Simulation summary

## Li3NbO4 (space group I-42m)
r2SCAN+U results
bulk modulus B$_{0}$: 65 GPa

## cubic Ca$_{2}$C$_{3}$ (space group #220)
r²SCAN results
ΔH$_{f}$: -0.13 eV per atom

## monoclinic Ti$_{3}$CdO$_{7}$ (space group #9)
HSE results
ε$_{s}$: 46.1

## tetragonal CrBe$_{2}$Te$_{3}$ (space group #131)
HSE results
calculated minimum direct band gap: 2.26 eV

## HfZr2As2Te2 (space group R-3m)
r²SCAN results
net magnetic moment μ: 0.00 μB per atom

## NaCd2AlTe4 (space group Pmn21)
r²SCAN results
ε$_{inf}$: 6.15

## rhombohedral GeTe (space group #166)
r2SCAN+rVV10 results
bulk modulus B$_{0}$: 28 GPa
observed: GeTe (rhombohedral, R3m): bulk modulus 38.7 GPa (ceramic, 300 K, derived from ultrasonic sound velocities)

## PbGeTeSe (space group R3m)
r2SCAN+rVV10 results
ΔH$_{f}$: -0.32 eV per atom